DFT results

HSE06 run on beta-MgMoO₄ (C2/m), Au_Mg center (site 2 of 2), substituted fraction x = 1/4 finished: theoretical widest gap near the Fermi level = 2.223 eV, theoretical gap between filled and empty levels = 2.223 eV, net spin moment of the cell = 1 μB, largest spin moment on one atom = 0.583 μB; vs lab value: undoped MgMoO4 (C2/m): band gap = 4.97 eV (single crystal, optical absorption edge)
PBE0-1/3 run on tetragonal KAuSe₂ (P4/mbm), V_Au⁰ center, simulation box of 32 atoms finished: theoretical widest gap near the Fermi level = 1.412 eV, theoretical gap between filled and empty levels = 0.000 eV
HISS run on monoclinic Cs₂CaSe₂ (C2/c), As_Se center, substituted fraction x = 1/12 finished: theoretical widest gap near the Fermi level = 1.730 eV, theoretical gap between filled and empty levels = 1.730 eV, net spin moment of the cell = 1 μB, largest spin moment on one atom = 0.567 μB
B1WC run on monoclinic ScSb₃Se₃Te₃ (Cm), V_Te⁰ center (site 1 of 3), simulation box of 30 atoms (remark: doubtful) finished: theoretical widest gap near the Fermi level = 0.735 eV, theoretical gap between filled and empty levels = 0.735 eV
HLE16 run on 2H-SnS2 (P-3m1), Se substituting for Sn, 1 in 9 finished: theoretical widest gap near the Fermi level = 1.878 eV, theoretical gap between filled and empty levels = 1.878 eV; vs lab value: SnS2 (P-3m1): band gap = 2.2 eV (n-type)
HSEsol run on chalcopyrite CuGaSe₂ finished: theoretical widest gap near the Fermi level = 1.397 eV, theoretical gap between filled and empty levels = 1.397 eV; vs lab value: band gap = 1.6 eV
HISS run on HfSn₂S₃Se₃, Pb_Sn center (next to 4 S and 2 Se) in a sheet, 10% Pb-doped finished: theoretical widest gap near the Fermi level = 1.395 eV, theoretical gap between filled and empty levels = 1.395 eV
LDA run on monoclinic BaSr₅O₆ (C2/m), S_O center (site 1 of 2), substituted fraction x = 1/18 finished: theoretical widest gap near the Fermi level = 2.410 eV, theoretical gap between filled and empty levels = 2.410 eV
HSE06 run on tetragonal Rb₂KNbO₄ (I4̄2m) finished: theoretical widest gap near the Fermi level = 4.696 eV, theoretical gap between filled and empty levels = 4.696 eV
HSE06 run on monoclinic Ti₃GeO₈ (P2) finished: theoretical widest gap near the Fermi level = 3.769 eV, theoretical gap between filled and empty levels = 3.769 eV
r²SCAN run on chalcopyrite AgAlTe₂, Cr_Ag center, substituted fraction x = 1/8 finished: theoretical widest gap near the Fermi level = 0.880 eV, theoretical gap between filled and empty levels = 0.880 eV; vs lab value: undoped AgAlTe2 (chalcopyrite, I-42d): band gap = 2.27 eV (direct)
HSE06 run on monoclinic BaWO₄ (C2/c) finished: theoretical widest gap near the Fermi level = 6.418 eV, theoretical gap between filled and empty levels = 6.418 eV
HSE06 run on hexagonal Y₃CuGeS₇ (P6₃), P_S center (site 3 of 3), substituted fraction x = 1/14 finished: theoretical widest gap near the Fermi level = 1.410 eV, theoretical gap between filled and empty levels = 0.784 eV, net spin moment of the cell = 1 μB, largest spin moment on one atom = 0.295 μB; vs lab value: undoped Y3CuGeS7 (hexagonal, P63): band gap = 2.12 eV (approximate value)
r2SCAN+rVV10 run on GaAlN2 (R3m), S substituting for N (next to 1 Al and 3 Ga), 1 in 16 finished: theoretical widest gap near the Fermi level = 1.964 eV, theoretical gap between filled and empty levels = 0.000 eV
DD-RSH-CAM run on tetragonal Ga₂AlN₃ (P4̄m2) finished: theoretical widest gap near the Fermi level = 4.336 eV, theoretical gap between filled and empty levels = 4.336 eV; vs lab value: Ga2AlN3 (alloy, P63mc): band gap = 4.09 eV (film, photoluminescence peak)
HSE06 run on beta-Al2TiO5 (Cmcm), Sn substituting for Al, 1 in 12 finished: theoretical widest gap near the Fermi level = 4.085 eV, theoretical gap between filled and empty levels = 0.164 eV, largest spin moment on one atom = 0.778 μB